Simulation summary

GGA-PBEsol run on rock-salt InTe (remark: without LO-TO splitting) finished: ω_max(Γ) = 90 1/cm
GGA-PBE run on rock-salt TiC [Fm-3m] finished: bulk modulus B0 = 250 GPa; vs experiment: bulk modulus 254 GPa
LAK run on NaPCO [R3m] finished: V/N = 19.6 Å³ per atom
RPBE run on Hf2TiCN2 [P-3m1] finished: N(E) within ~0.2 eV of EF = 0.332 states/eV per atom
PET-OMat-S (machine-learned potential) run on ScGa2AlN4 [P-42m] finished: elastic stiffness coefficient c44 = 100.9 GPa, Poisson's ratio νH in the Hill approximation = 0.294, aggregate compressional wave velocity VP = 7.581 km/s, polycrystalline transverse sound velocity = 4.094 km/s, Debye temperature (elastic) = 590.9 K
GGA-PBEsol run on NaCl-type TlI finished: Voigt–Reuss–Hill shear modulus = 7.44 GPa, Young's modulus E in the Hill approximation = 19.68 GPa, elastic stiffness coefficient c11 = 48.27 GPa, elastic stiffness coefficient c12 = 3.65 GPa, elastic stiffness coefficient c44 = 2.78 GPa
PET-OMat-S (machine-learned potential) run on Pb2SnS2Se [I4/mmm] finished: Voigt–Reuss–Hill shear modulus = 23.19 GPa, Young's modulus E in the Hill approximation = 60.04 GPa, elastic stiffness coefficient c11 = 79.63 GPa, elastic stiffness coefficient c12 = 51.85 GPa, elastic stiffness coefficient c13 = 14.04 GPa, elastic stiffness coefficient c33 = 119.1 GPa
GW (G0W0 from PBE) run on 3C-SiC [F-43m], at 10 GPa finished: calculated Eg = 2.20 eV; vs experiment: SiC (3C, zincblende, F-43m) at ambient pressure: band gap 2.4 eV (298 K)
PBE+D3(BJ) run on CdZnS2 [P-4m2] (remark: without LO-TO splitting) finished: ω_max(Γ) = 308 1/cm
GGA-PBEsol run on Cu2SiO3 [Cmc2_1] finished: E_form = -1.51 eV/atom
GGA-PBEsol run on hcp Cd [P63/mmc], +0.8% uniaxial strain along [0001] finished: unit-cell parameter a = 2.935 Å, cell length c = 5.691 Å, crystallographic density Dx = 8.795 g/cm3, mean nearest-neighbour (NN) spacing = 2.935 Å, minimum first-shell distance around Cd = 2.935 Å, longest Cd bond length in the first coordination shell = 3.312 Å; vs experiment: unstrained Cd (hcp, P63/mmc): density 8650 kg/m³, or 8.65 g/cm³ (293 K); unstrained Cd (hexagonal, P63/mmc): a = 2.97, c = 5.61 Å
r²SCAN run on rock-salt HfN [Fm-3m], +1% uniaxial strain along [001] finished: N(E) within ~0.2 eV of EF = 0.300 states/eV per atom, average band velocity magnitude at EF = 11.00 10⁵ m/s, direction-averaged Drude plasma frequency = 9.294 eV, in-plane Drude plasma frequency = 9.345 eV, ωp ∥ c = 9.190 eV, directionally averaged resistivity–mean free path product = 6.589 10⁻¹⁶ Ω m²; vs experiment: HfN (Fm-3m): plasma energy 8.09 eV (film, 295 K, Drude-Lorentz fit to published optical spectra), plasma energy 7.3 eV (film, 295 K, Drude-Lorentz fit to published optical spectra), plasma energy 8.01 eV (film, 295 K, Drude-Lorentz fit to published optical spectra)
GGA-PBEsol run on B2NP [I-42d], +1.5% biaxial strain in the (110) plane finished: reciprocal of the direction-averaged inverse hole effective mass = 0.576 m0, Voigt–Reuss–Hill shear modulus = 215.1 GPa, Young's modulus E in the Hill approximation = 486.4 GPa, strain energy = 7.090 meV per atom, mean in-plane stress (negative in compression) = 8.792 GPa
GGA-PBE run on AlH3 [R-3c] finished: effective mass of electrons = 0.30 m0
GGA-PBEsol run on rock-salt YAs finished: V/N = 23.7 Å³ per atom; vs experiment: volume 24.21 Å³/atom (diffraction)
GGA-PBEsol run on cubic spinel ZnAl2S4 finished: V/N = 17.7 Å³ per atom; vs experiment: volume 17.88 Å³/atom (diffraction)
GGA-PBEsol run on antifluorite Mg2Si finished: bulk modulus B0 = 56 GPa; vs experiment: bulk modulus 55 GPa
LDA run on RbLiSe [P4/nmm] finished: reciprocal of the direction-averaged inverse hole effective mass = 0.820 m0
PET-OMat-S+D3(BJ) (machine-learned potential) run on CdCl2-type CdBr2, +2.4% biaxial strain in the (0001) plane finished: orientation-averaged phonon thermal conductivity at room temperature = 1.203 W/m-K, in-plane (⊥ c) lattice thermal conductivity at room temperature = 1.544 W/m-K, c-axis component of the lattice thermal conductivity tensor at room temperature = 0.521 W/m-K, isotopically pure lattice thermal conductivity κ_pure at room temperature, averaged over x, y and z = 1.206 W/m-K
LDA run on LiIrGa2 [Fm-3m], at 3 GPa finished: V/N = 13.0 Å³ per atom; vs experiment: LiIrGa2 (Fm-3m) at ambient pressure: volume 13.53 Å³/atom (diffraction)
HSE06@PBE run on chalcopyrite AgAlTe2 finished: calculated direct band gap = 2.012 eV; vs experiment: band gap 2.35 eV (chalcopyrite)
GGA-PBEsol run on BaMg2Sb2 [P-3m1], on the lattice of BaMg2Bi2 finished: Voigt–Reuss–Hill shear modulus = 23.54 GPa, Young's modulus E in the Hill approximation = 56.56 GPa, elastic stiffness coefficient c11 = 63.76 GPa, elastic stiffness coefficient c12 = 16.25 GPa, elastic stiffness coefficient c13 = 16.35 GPa
GGA-PBEsol run on α-Sn [Fd-3m], +0.8% biaxial strain in the (110) plane finished: bulk modulus B0 = 40 GPa; vs experiment: unstrained Sn (α (diamond cubic), Fd-3m): bulk modulus 42.6 GPa
GGA-PBEsol run on NiAl3 [R-3m] finished: N(E) within ~0.2 eV of EF = 0.312 states/eV per atom, average band velocity magnitude at EF = 6.722 10⁵ m/s
PBE+D3(BJ) run on hawleyite (CdS) finished: Voigt–Reuss–Hill shear modulus = 15.74 GPa, Young's modulus E in the Hill approximation = 43.36 GPa, elastic stiffness coefficient c11 = 70.17 GPa, elastic stiffness coefficient c12 = 53.46 GPa, elastic stiffness coefficient c44 = 24.01 GPa; vs experiment: CdS (hexagonal, P63mc): shear modulus 15 GPa (293 K, polycrystal average from single-crystal data), Young's modulus 42 GPa (293 K, polycrystal average from single-crystal data)
GGA-PBEsol run on W5Mo3 [R32] finished: N(E) within ~0.2 eV of EF = 0.470 states/eV per atom, Voigt–Reuss–Hill shear modulus = 127.0 GPa, Young's modulus E in the Hill approximation = 334.0 GPa, elastic stiffness coefficient c11 = 460.2 GPa, elastic stiffness coefficient c12 = 202.0 GPa, elastic stiffness coefficient c13 = 239.1 GPa
WC run on CaBe2P2 [P-3m1] finished: V/N = 15.7 Å³ per atom
GGA-PBE run on GeSi3 [P3m1], -2% biaxial strain in the (0001) plane finished: V/N = 20.6 Å³ per atom
GGA-PBEsol run on GaBAs2 [P-4m2] finished: calculated direct band gap = 0.582 eV
r²SCAN run on TlBiS2 [R-3m] finished: V/N = 27.2 Å³ per atom; vs experiment: volume 26.59 Å³/atom (295 K, diffraction)
GGA-PBEsol run on O3-LiCoO2, -1% biaxial strain in the (10-10) plane (remark: doubtful) finished: effective mass of electrons = 1.53 m0
GGA-PBEsol run on ullmannite (NiSbS) finished: bulk modulus B0 = 115 GPa